formula	space group	method	result	lab value
La2MgAu4Si3	P-4m2	r2SCAN	average interband ε₂ between 800 and 2500 nm 27	-
Sc3Ru3GaGe2	P-62m	r2SCAN	ρλ figure of merit along the worst transport axis 81.7 ×10⁻¹⁶ Ω m²	-
RbLiU2S5	I4/mcm	r2SCAN	density-of-states mass of conduction electrons 5.2 m_e; CB effective density of states at 300 K 3e+20 per cm³; energy separation to the next conduction band of the same spin 0.02 eV; effective mass (holes) 7.0 m_e; hole density-of-states effective mass 4.3 m_e; hole effective density of states (Nv) at 300 K 2.2e+20 per cm³	-
Co3Pt	C2/m	r2SCAN	magnetic moment 1.52 μB per atom	-
YHf2F11	Ibam	r2SCAN shifted to the HSE06 gap	direct absorption onset at α = 1 μm⁻¹ 9.19 eV; calculated absorption onset energy minus bandgap 0.31 eV; direct absorption onset at α = 10 μm⁻¹ 9.64 eV; optical absorption coefficient for vertical transitions at a wavelength of 589 nm 0.00 per μm; ideal solar conversion efficiency of a 0.5 micron thick PV cell without phonon-assisted absorption 0.0 %	-
Mn5Si3	Cmmm	r2SCAN	cell volume per atom 12.0 Å3/atom	Mn5Si3 (P63/mcm): volume 12.44 Å³/atom (diffraction)
CaI2·4H2O	P21/c	r2SCAN+rVV10	average QTAIM atomic volume of Ca 12.8 Å³; average QTAIM atomic volume of O 20.6 Å³; average QTAIM atomic volume of H 2.6 Å³; average QTAIM atomic volume of I 54.4 Å³	-
Rb2MoS3	P-1	r2SCAN+rVV10 shifted to the HSE06 gap	n (λ = 589 nm, E at 9° to a) 1.94; n(589 nm) at 39° from the b axis 2.13; principal index of refraction at λ = 589 nm with vibration direction 33° from c 2.97	-
Cu2Au3Zn4	Immm	r2SCAN	reflectivity (450 nm) 55 %; reflectivity (550 nm) 70 %; reflectivity (633 nm) 83 %; reflectivity (650 nm) 85 %	-
Ba5Ti2As6	Pbam	r2SCAN+rVV10	cell volume per atom 31.8 Å3/atom	-
Sr3Se2I2	C2/m	r2SCAN+rVV10	cell volume per atom 37.7 Å3/atom	-
Ba2Pt2Ga	C2/c	r2SCAN	lightness (L*) 78; a* coordinate in CIELAB color space -1; colour coordinate b* 11; CIE 1976 a,b chroma 11	-
pyrite-type SiN2	-	r2SCAN	energy offset between the first and second valence bands 0.00 eV	-
HfVSe4	C2/m	r2SCAN+rVV10	mean atoms-in-molecules (AIM) charge on Hf 2.02 e; mean atoms-in-molecules (AIM) charge on V 1.43 e; mean atoms-in-molecules (AIM) charge on Se -0.86 e	-
Ni3Zn2Sn2	R3m	r2SCAN	mean atoms-in-molecules (AIM) charge on Ni -0.39 e; mean atoms-in-molecules (AIM) charge on Zn 0.27 e; mean atoms-in-molecules (AIM) charge on Sn 0.31 e	-
RbK2Mg3H9	R-3m	r2SCAN	E_f -0.33 eV/atom	-
Sc6Pd5Cu	Immm	r2SCAN	per-atom electron population of the occupied Sc(3d) states 1.8; scandium 3d band centre (filled states only, Fermi level at zero) -2.35 eV; per-atom electron population of the occupied Pd(4d) states 9.3; palladium 4d band centre (filled states only, Fermi level at zero) -3.73 eV; per-atom electron population of the occupied Cu(3d) states 9.7; copper 3d band centre (filled states only, Fermi level at zero) -3.29 eV	-
Ag2Mn2TaS6	C2/m	HSE06	calculated bandgap energy 0.00 eV	-
SrPtZn2	R-3m	r2SCAN	ρλ figure of merit along the worst transport axis 38.4 ×10⁻¹⁶ Ω m²	-
Zr3CoAl3Ge2	P-62m	r2SCAN	magnitude of CQ(Co) 1.63 MHz; position of the highest-frequency peak in the cobalt NQR spectrum 0.348 MHz; Vzz(Al) -2.24 ×10²¹ V/m²; EFG asymmetry parameter η at the Al site 0.28; magnitude of CQ(Al) 7.94 MHz; position of the highest-frequency peak in the aluminum NQR spectrum 2.34 MHz	-
Sr3MgGa	Cmcm	r2SCAN	elastic modulus c44 16.2 GPa; elastic modulus c55 12.2 GPa; elastic modulus c66 17.7 GPa	-
La3Ir2In3	C2/m	r2SCAN	density of states at the Fermi energy 0.46 per eV per atom	-
La3Si4	Immm	r2SCAN	wavelength of the reflectance dip 460 nm; reflectance at the dip 36 %	-
BaCu2S3	Immm	r2SCAN	Vzz(Ba) 11.9 ×10²¹ V/m²; EFG asymmetry parameter η at the Ba site 0.45; magnitude of CQ(Ba) 67.7 MHz; position of the highest-frequency peak in the barium NQR spectrum 35.0 MHz; Vzz(Cu) 6.34 ×10²¹ V/m²; EFG asymmetry parameter η at the Cu site 0.29	-
ScMgRh2	P4/mmm	r2SCAN	density of states at the Fermi energy 0.36 per eV per atom	-
Mg2Ga2Al3	C2/m	r2SCAN	width of the hyperbolic region 0.00 eV; average interband ε₂ between 800 and 2500 nm 55	-
CeCo9Si4	I4/mcm	r2SCAN	elastic modulus c11 270 GPa; elastic modulus c12 212 GPa; elastic modulus c13 117 GPa; elastic modulus c33 317 GPa; elastic modulus c44 80.0 GPa; elastic modulus c66 79.7 GPa	-
Li2Mo3S4	P1	HSE06	calculated bandgap energy 2.16 eV	-
Fe3Al	Immm	r2SCAN	iron 3d density of states at the Fermi energy per eV per iron atom 0.42; aluminum 3p density of states at the Fermi energy per eV per aluminum atom 0.21	-
Ti5SiSb2	I4/mcm	r2SCAN	per-atom electron population of the occupied Sb(5p) states 3.8; antimony 5p band centre (filled states only, Fermi level at zero) -3.89 eV	-
G-phase Sc6Ni7Al16	-	r2SCAN	Vzz(Sc) 3.80 ×10²¹ V/m²; EFG asymmetry parameter η at the Sc site 0.00; magnitude of CQ(Sc) 20.2 MHz; position of the highest-frequency peak in the scandium NQR spectrum 4.34 MHz	-
mottramite (PbCuVO4(OH))	-	r2SCAN+U	TN 9.2 K; mean-field ordering temperature 15 K; Weiss temperature θW -14 K; bandwidth of the spin-wave dispersion 8.4 meV; largest spin-wave velocity 3.3 km/s; minimum magnon velocity v_min 2.4 km/s	-